HSE06+D3(BJ) gives C5H11NO2 in P21/c (at 2 GPa) an electron effective mass of 3.10 m_e.
MACE-MPA-0 (machine-learned potential) predicts that ψ-Au3In2 (+1.6% biaxial strain in the (10-10) plane, other dimensions held) has an energy relative to the unstrained cell of 4.640 meV/atom and a mean in-plane stress, positive in tension of 1.974 GPa.
r2SCAN0 gives ordered Al0.25In0.75Se in Cm, no. 8 (P1 order with 0% unlike pairs) (remark: doubtful: it includes the strain energy of another functional's geometry) an energy relative to the Cm order of 6.557 meV/atom.
DFT-PBEsol gives CoFe6 in R-3m, no. 166 a density of states within about 0.2 eV of the Fermi level of 1.666 states/eV per atom.
HSE03 predicts that Ti3Mo5 in P4/mmm, no. 123 (+1.2% biaxial strain in the (110) plane) has a computed band gap of 0.00 eV.
PET-OMat-S+D3(BJ) (machine-learned potential) predicts that MgCuGaTe3 in Cm, no. 8 has a shear modulus (Hill average) of 17.41 GPa, a Young's modulus (Hill average) of 46.57 GPa, a Poisson's ratio (Hill average) of 0.337, a longitudinal speed of sound in a polycrystal of 3.701 km/s, a transverse speed of sound in a polycrystal of 1.834 km/s and an elastic Debye temperature of 199.7 K.
r2SCANh predicts that EuFCl in P4/nmm (+1% uniaxial strain along [001]) has a largest spin moment on one atom of 6.624 μB.
PET-OMat-S (machine-learned potential) predicts that TaPdNi2 in P4/mmm, no. 123 has a shear modulus (Hill average) of 45.01 GPa, a Young's modulus (Hill average) of 125.6 GPa, an elastic constant C11 of 264.2 GPa, an elastic constant C12 of 154.2 GPa, an elastic constant C13 of 182.5 GPa and an elastic constant C33 of 226.7 GPa.
DFT-r2SCAN predicts that RuPdSb in F-43m, no. 216 has a volume of 18.5 Å³/atom.
DFT-HSE06 predicts that TlZn2I5 in C2, no. 5 (on the lattice of CsZn2I5) has a computed smallest direct gap of 4.064 eV.
As measured, CaAuBi (F-43m) has a volume of 26.80 Å³/atom (diffraction). DFT-PBEsol gives CaAuBi in P4/nmm a volume of 26.4 Å³/atom.
As measured, BiFeO3 (perovskite) has a saturation moment per atom of 0.01 μB (in a saturating field, 5 K, weak ferromagnetism of canted antiferromagnet, epitaxial film, SQUID magnetometry). LC-ωPBE predicts that rhombohedral BiFeO3 has a magnetic moment of 0.00 μB/atom.